First-principles data

At the HSE06@PBE level, a two-dimensional crystal of Sb₂SSeTe (#6) (thickness of 2 layers) shows a calculated band gap of 0.69 eV. Measurements on Si0.5Ge0.5 (alloy, amorphous) find an optical gap of 1.43 eV (film, hydrogenated a-Si,Ge:H, about 50 at.% Ge, magnetron sputtered, Tauc plot). At the PBE0@PBE level, the (001) surface of ordered Si₀.₅Ge₀.₅ (#12) (13.4 Å slab, dangling bonds saturated with H) shows a calculated band gap of 2.26 eV. At the DFT-HSE06 level, the (010) surface of Sn₃SeTe₂ (#12) (13.1 Å thick film) shows a calculated band gap of 0.90 eV. At the HSE06@PBE level, KAlF₄ (#119) shows a calculated band gap of 8.59 eV. In the lab, bulk CuAlS2 (chalcopyrite, I-42d) shows a band gap of 3.5 eV. According to PBE+D3, the (110) surface of chalcopyrite CuAlS₂ (9.4 Å thick film) has a calculated band gap of 1.50 eV. According to WC, Y₃TaO₇ (#63) has a calculated band gap of 3.48 eV. At the HSE06@PBE level, SnGe₂O₆ (#15) shows a calculated band gap of 4.19 eV. At the PBE+D4 level, the (11-20) surface of ordered AlP₀.₄As₀.₆ (#160) (8.0 Å thick film) shows a calculated band gap of 1.27 eV. Experimentally, bulk SiC (6H) has a band gap of 3.03 eV (indirect; same value listed for 0 K and room temperature). According to DFT-r2SCAN, the (001) surface of rocksalt SiC (12.2 Å thick film) has a calculated band gap of 0.00 eV. According to PBE0@PBE, Ga₂YAl₂N₅ (#8) has a calculated band gap of 2.56 eV. At the DFT-PBE level, the (11-20) surface of HgZnSSe (#160) (4.1 Å thick film) shows a calculated band gap of 1.79 eV. Experiment gives GeSe (Pnma) a band gap of 1.26 eV (nanostructure, 4 layers, diffuse reflectance). At the PBE0@PBE level, a sheet of alpha-GeSe (Pnma) (4 layers) shows a calculated band gap of 1.93 eV. As measured, SrTiO3 (Pm-3m) has a band gap of 3.2 eV (298 K). According to GW (G₀W₀@PBE), cubic SrTiO₃ has a calculated band gap of 3.49 eV. At the DFT-PBEsol level, PdRu3 (Pm-3m) shows a calculated band gap of 0.00 eV. According to DFT-r2SCAN, the (100) surface of B₂Te₅ (#87) (11.5 Å thick film) has a calculated band gap of 0.80 eV. Experiment gives InP (P63mc) a band gap of 1.42 eV (nanostructure, 300 K, photoluminescence). At the HSE06@PBE level, WZ InP shows a calculated band gap of 1.16 eV. As measured, bulk RuGe (B20 cubic, P213) has a band gap of 0.15 eV (ceramic, electrical resistivity). According to DFT-PBEsol, the (110) surface of RuGe (#221) (17.2 Å thick film) has a calculated band gap of 0.00 eV. When bulk Cu (Fm-3m) is measured, the band gap is 0 eV (a metal, no gap). At the LDA (VWN) level, the (110) surface of fcc Cu (6.3 Å thick film) shows a calculated band gap of 0.00 eV. At the DFT-PBE level, the (110) surface of In₃Sn₂ (#12) (4.6 Å thick film) shows a calculated band gap of 0.00 eV. According to DFT-PBE, the (110) surface of MgCuSn (F-43m) (8.8 Å film) has a calculated band gap of 0.00 eV. According to DFT-PBEsol, the (11-20) surface of ordered InP₀.₅As₀.₅ (#156) (4.2 Å thick film) has a calculated band gap of 1.82 eV. When InTe (P63/mmc) is measured, the band gap is 1.8 eV (film, 2 layers, scanning tunnelling spectroscopy). At the DFT-HSE06 level, a two-dimensional crystal of InTe (#194) (1 ML) shows a calculated band gap of 2.34 eV. According to HSE03, Sr2GaTaO6 (I4/m) has a calculated band gap of 5.43 eV. According to DFT-PBEsol, Li₂BaCaH₆ (#225) has a calculated band gap of 1.66 eV.